Calculations on the scheelite-type CaMoO4 (0 0 1) surface (11.3 Å slab) with DFT (PBE) yield an ionization potential of 7.16 eV.
With PBE+D3, we obtain for Sn3S4Te2 (P3m1) a formation energy of -0.26 eV per atom.
Calculations on ordered Li4Au2GaAs0.5P0.5 (Pm) with r2SCAN meta-GGA (remark: doubtful: it includes the strain energy of another functional's geometry) yield a formation energy of -0.55 eV per atom.
Calculations on the (010) surface of WMo (Cmme) (6.7 Å film) with r2SCAN meta-GGA yield a work function of 4.85 eV.
With r2SCAN meta-GGA, we obtain for Li3Al2GaO6 (C2/m) a lattice constant a of 4.911 Å, a lattice constant b of 8.507 Å and a lattice constant c of 5.025 Å.
With DFT (PBEsol), we obtain for a neutral lattice vacancy (V_Se) in trigonal Se (27 atoms/cell) a mean outward shift of the defect site's first shell of neighbours of -0.149 Å and a largest shift of a host atom of 0.212 Å.
With revPBE+D3(BJ), we obtain for AgTe2Se (I4/mmm) a bulk modulus of 69 GPa.
Measurements on SnO2 (P42/mnm) find a volume of 11.92 Å³/atom (diffraction). Calculations on SnO2 (R32) with DFT (PBE) yield a volume of 26.8 Å³ per atom.
Calculations on Al2Ga4PN5 (P1) with r2SCAN meta-GGA (remark: doubtful: it includes the strain energy of another functional's geometry) yield a formation energy of -0.72 eV per atom.
With DFT (PBEsol), we obtain for the ThRu2Ge2 (1 0 0) surface (I4/mmm) (6.4 Å slab) a surface energy of 2.11 J/m².
With r2SCAN meta-GGA, we obtain for a sheet of ordered WSe1.5S0.5 (Cm) (number of layers: 1) (remark: doubtful) an electron affinity of 3.74 eV.
With r2SCAN meta-GGA, we obtain for a sheet of Ti2S3Se (Cm) (1 layer) (remark: doubtful: it includes the strain energy of another functional's geometry) a formation energy of -1.27 eV per atom.
Calculations on the (100) surface of Zn5Se4Te (I-4m2) (6.1 Å film) with BLYP+D3(BJ) yield a surface energy of 0.75 J/m².
With SevenNet-0 (machine-learned potential), we obtain for the (010) surface of In6P3Sb2As (Cm) (6.5 Å film) a surface energy of 0.34 J/m².
Calculations on the ordered In0.5Ga0.5P0.5Sb0.5 (11-20) surface (R3m) (4.2 Å slab) with DFT (PBEsol) yield a mean distance to the nearest neighbour of 2.445 Å, a distance between the film's outermost nuclei of 3.205 Å and a shortest distance between two atoms of 2.294 Å.
With PBE0@PBE, we obtain for the Al2GaAs3 (11-20) surface (P3m1) (4.0 Å slab) a theoretical smallest direct gap of 3.286 eV.
As measured, ScNiSb (F-43m) has a = 6.076 Å (half-Heusler, MgAgAs type, 300 K, powder X-ray diffraction). Calculations on half-Heusler ScNiSb (F-43m) with DFT (PBEsol) yield a lattice constant a of 6.031 Å.
Calculations on BaSrBi (Imm2) with PET-MAD-S 1.6+D3(BJ) (machine-learned potential) yield a volume of 41.0 Å³ per atom.
Calculations on the Mo2CoS4 (0 0 1) surface (C2/m) (5.4 Å slab) with r2SCAN meta-GGA yield a work function of 5.18 eV.
With DFT-LDA, we obtain for MgZn2As2P4 (P-42m) a density of states within about 0.4 eV of the Fermi level of 0.264 states/eV per atom.
With RPBE, we obtain for the WP2 (1 0 0) surface (C2/m) (3.7 Å slab) a work function of 4.56 eV.
With r2SCAN meta-GGA, we obtain for the FeB-type HfSi (1 0 0) surface (6.8 Å slab) a mean distance to the nearest neighbour of 2.528 Å, a distance between the film's outermost nuclei of 5.196 Å and a shortest distance between two atoms of 2.417 Å.
With PET-MAD-S 1.6 (machine-learned potential), we obtain for Al5Sb2As3 (Cm) a bulk modulus of 59 GPa.
Calculations on ZrSiC2 (P3m1) with DFT-LDA (remark: doubtful: it includes the strain energy of another functional's geometry) yield a formation energy of -0.02 eV per atom.